GW (G₀W₀@HSE06) predicts that ordered Sn$_{0.125}$Si$_{0.875}$ (space group Cm) ((001) in-plane biaxial strain of +1.6%) has a theoretical E$_{g}$ (direct) of 1.195 eV. When CuGaO2 (Pna21) is measured, the optical gap is 1.47 eV (at an unstated temperature, by diffuse reflectance, on a powder). TASK predicts that delafossite CuGaO2 (space group R-3m) (+1% biaxial strain in the (10-10) plane, other dimensions held) has a theoretical E$_{g}$ (direct) of 2.445 eV. HSE06 hybrid DFT gives CaMgO2 (space group P4/nmm) a theoretical E$_{g}$ (direct) of 4.602 eV. As measured, PbS (rocksalt, Fm-3m) at ambient pressure has a smallest direct gap of 0.41 eV (300 K, direct). HSE06 hybrid DFT predicts that PbS (lead(II) sulfide) (space group P2$_{1}$/m) (at p = 3 GPa) has a theoretical E$_{g}$ (direct) of 1.166 eV. MN12-SX gives Sr$_{4}$Sb$_{2}$O (space group I4mm) (+2% axial strain along [001] at fixed cross-section) a theoretical E$_{g}$ (direct) of 1.770 eV. mBEEF predicts that MgCd$_{2}$S$_{2}$Te (space group P3m1) (at p = 3 GPa) has a theoretical E$_{g}$ (direct) of 0.875 eV. DFT-LDA predicts that Cs2AgI (space group P4/mmm) has a theoretical E$_{g}$ (direct) of 1.685 eV. As measured, AgAlSe2 (I-42d) has a band gap of 2.55 eV. HSE06 hybrid DFT gives chalcopyrite silver aluminium selenide (space group I$\bar{4}$2d) a theoretical E$_{g}$ (direct) of 2.312 eV. HSE06 hybrid DFT gives NaSe (sodium diselenide) (space group R3m) a theoretical E$_{g}$ (direct) of 1.379 eV. GW (G₀W₀@HSE06) predicts that K$_{3}$AgCl$_{4}$ (space group Cmmm) has a theoretical E$_{g}$ (direct) of 6.082 eV. HSE06 hybrid DFT predicts that Pb$_{2}$SnSTe$_{2}$ (space group P3m1) has a theoretical E$_{g}$ (direct) of 0.792 eV and a harmonic mean of the directional hole effective masses of 0.157 m₀. Experimentally, SiO2 (P42/mnm) has an optical gap of 8.75 eV (single crystal, 290 K, optical absorption threshold). HSE06 hybrid DFT predicts that β-cristobalite silicon dioxide (space group I$\bar{4}$2d) has a theoretical E$_{g}$ (direct) of 7.686 eV. MS2 predicts that MgAl2Te4 (space group P4/nbm) has a theoretical E$_{g}$ (direct) of 0.419 eV. When Mg0.25Zn0.75Te (alloy, F-43m) is measured, the band gap is 2.4 eV (UV-vis-NIR transmittance). B1WC gives ordered Mg$_{0.25}$Zn$_{0.75}$Te (space group R3m) a theoretical E$_{g}$ (direct) of 2.132 eV. DD-RSH-CAM gives Cs2SrPbCl6 (space group Fm-3m) (on the lattice of Cs2SrCdCl6) a theoretical E$_{g}$ (direct) of 6.499 eV. OFR2 gives PbZn3SSe3 (space group Pmm2) a theoretical E$_{g}$ (direct) of 1.609 eV. r2SCAN meta-GGA predicts that LaMoN$_{3}$ (space group Cmcm) has a theoretical E$_{g}$ (direct) of 1.374 eV. Experiment gives unstrained MgTiO3 (R-3) a band gap of 3.7 eV (298 K). HSE06 hybrid DFT gives ilmenite-type magnesium metatitanate (uniaxial [1$\bar{1}$00] strain of -3.6%) a theoretical E$_{g}$ (direct) of 5.319 eV, a total energy per atom referenced to zero strain of 11.88 meV atom⁻¹ and a uniaxial stress (tension positive) of -10.42 GPa. Measurements on ZnSe0.5Te0.5 (alloy, F-43m) find a band gap of 2.3 eV. HSE06 hybrid DFT predicts that ordered ZnSe$_{0.5}$Te$_{0.5}$ (space group Pmc2$_{1}$) has a theoretical E$_{g}$ (direct) of 2.197 eV. HSE06 hybrid DFT predicts that Pb3CdS2Se2 (space group R3m) (+2.4% shear strain between [11-20] and [1-100]) has a theoretical E$_{g}$ (direct) of 1.021 eV, a total energy per atom referenced to zero strain of 0.824 meV atom⁻¹ and a shear stress σ$_{s}$ of 0.408 GPa. DFT (PBEsol) gives Sr$_{2}$ScSbO$_{6}$ (space group R$\bar{3}$) a theoretical E$_{g}$ (direct) of 3.848 eV. HSE06 hybrid DFT predicts that ordered Mg$_{0.4}$Cd$_{0.6}$S$_{0.6}$Se$_{0.4}$ (space group R3m) ((0001) in-plane biaxial strain of -3%) has a theoretical E$_{g}$ (direct) of 1.764 eV, a total energy per atom referenced to zero strain of 14.32 meV atom⁻¹ and a mean in-plane stress σ$_{∥}$ (positive = tensile) of -3.029 GPa. HSE06 hybrid DFT predicts that Sn3HfO8 (space group Cmmm) has a theoretical E$_{g}$ (direct) of 3.730 eV. TASK gives ordered Mg$_{0.5}$Cd$_{0.5}$S$_{0.5}$Se$_{0.5}$ (space group R3m) ((0001) in-plane biaxial strain of -1.5%) a theoretical E$_{g}$ (direct) of 2.975 eV. evGW@r2SCAN predicts that Cs$_{2}$KCl$_{3}$ (space group P$\bar{3}$m1) (cell parameters taken from Cs$_{2}$KBr$_{3}$) has a theoretical E$_{g}$ (direct) of 8.395 eV. HSE06 hybrid DFT predicts that Ba$_{2}$Mg$_{2}$As$_{2}$O (space group I4/mmm) has a theoretical E$_{g}$ (direct) of 1.038 eV. HSE06 hybrid DFT gives wolframite-type indium tantalate (uniaxial [010] strain of -1%) a theoretical E$_{g}$ (direct) of 5.483 eV. DFT-LDA predicts that Ag2Au2SnPbO4 (space group C2) (-0.5% biaxial strain in the (001) plane) has a theoretical E$_{g}$ (direct) of 0.884 eV. mBJ gives ordered Ga$_{0.25}$Al$_{0.75}$As$_{0.75}$Sb$_{0.25}$ (space group Pmm2) a theoretical E$_{g}$ (direct) of 1.586 eV. HSE06 hybrid DFT predicts that ordered ZnS$_{0.5}$Se$_{0.25}$Te$_{0.25}$ (space group Pm) has a theoretical E$_{g}$ (direct) of 1.971 eV. In the lab, Ba3V2O8 (R-3m) shows a band gap of 3.57 eV (powder, UV-vis diffuse reflectance). r2SCAN+SOC predicts that gurimite (barium orthovanadate) has a theoretical E$_{g}$ (direct) of 4.350 eV. evGW0@PBEsol predicts that SrCaZrPbO6 (space group R3) has a theoretical E$_{g}$ (direct) of 3.960 eV.